First-principles data

Q: What does r²SCAN give for Ti4GaN2 (space group Cmcm)?
A: The mean atomic volume is 12.3 Å3/atom.

Task: estimate the HSE06 result for ZnSiN2 (space group Pmc21).
Answer: mean atomic volume 10.3 Å3/atom

Task: estimate the r²SCAN result for rhombohedral Bi (space group R-3m, rhombohedral) (without spin polarization).
Answer: mean atomic volume 36.8 Å3/atom
Measurements on Bi (R-3m) find a volume of 35.39 Å³/atom (diffraction).

Q: What does r²SCAN give for Ni2GaO4 (space group Fd-3m)?
A: The mean atomic volume is 9.8 Å3/atom.

Q: What does r²SCAN+U give for K2NiF4-type Sr<sub>2</sub>VO<sub>4</sub>?
A: The mean atomic volume is 13.3 Å3/atom.
Measurements on it find a volume of 13.22 Å³/atom (diffraction).

Q: What does r²SCAN give for Y<sub>3</sub>AgGa<sub>3</sub> (space group C2/m, monoclinic)?
A: The mean atomic volume is 22.7 Å3/atom.

Q: What does r²SCAN give for spinel ZnSc<sub>2</sub>S<sub>4</sub>?
A: The mean atomic volume is 20.6 Å3/atom.

Task: estimate the HSEsol result for Sr<sub>3</sub>Ga<sub>2</sub>O<sub>6</sub> (space group P2<sub>1</sub>/c, monoclinic).
Answer: mean atomic volume 16.7 Å3/atom

Task: estimate the r²SCAN result for TaTc (space group Pm-3m, cubic).
Answer: mean atomic volume 15.9 Å3/atom
When TaTc (Pm-3m) is measured, the volume is 15.96 Å³/atom (diffraction).

Task: estimate the r²SCAN+rVV10 result for LuCoSn (space group Pnma, orthorhombic).
Answer: mean atomic volume 19.5 Å3/atom

Task: estimate the r²SCAN result for A15 Cr<sub>3</sub>Ge.
Answer: mean atomic volume 12.8 Å3/atom

Q: What does PBEsol give for Sc<sub>5</sub>S<sub>6</sub> (space group C2/m, monoclinic)?
A: The mean atomic volume is 18.3 Å3/atom.

Task: estimate the r²SCAN result for Ag2MnGeTe4 (space group I-4).
Answer: mean atomic volume 31.3 Å3/atom

Q: What does revTPSS give for Nd3Zn4Si4 (space group Immm)?
A: The mean atomic volume is 18.9 Å3/atom.

Q: What does r²SCAN give for BaGd<sub>2</sub>O<sub>4</sub> (space group Pnma, orthorhombic)?
A: The mean atomic volume is 16.1 Å3/atom.

Task: estimate the r²SCAN result for Mg5Ag3 (space group I4/mcm).
Answer: mean atomic volume 19.2 Å3/atom

Q: What does r²SCAN+rVV10 give for SnS2 (space group I-42d)?
A: The mean atomic volume is 27.0 Å3/atom.

Q: What does PBEsol give for Co4GaGe3 (space group R3)?
A: The mean atomic volume is 11.9 Å3/atom.

Q: What does HSE06 give for HfGe2O6 (space group Pbcn)?
A: The mean atomic volume is 9.8 Å3/atom.

Q: What does r²SCAN+rVV10 give for Ho<sub>4</sub>OsTe (space group P2<sub>1</sub>/m, monoclinic)?
A: The mean atomic volume is 25.7 Å3/atom.

Task: estimate the HSE06 result for Pb15CdZr16O48 (space group Imm2).
Answer: mean atomic volume 14.5 Å3/atom

Task: estimate the HSE06 result for Sr6SnO8 (space group Fm-3m).
Answer: mean atomic volume 17.3 Å3/atom

Q: What does r²SCAN+rVV10 give for matlockite-type CaClF?
A: The mean atomic volume is 16.8 Å3/atom.
Measurements on it find a volume of 17.23 Å³/atom (diffraction).

Q: What does HSE06 give for SrNb<sub>2</sub>O<sub>6</sub> (space group C2/c, monoclinic)?
A: The mean atomic volume is 12.9 Å3/atom.
In experiments on SrNb2O6 (P21/c), the volume is 13.18 Å³/atom (diffraction).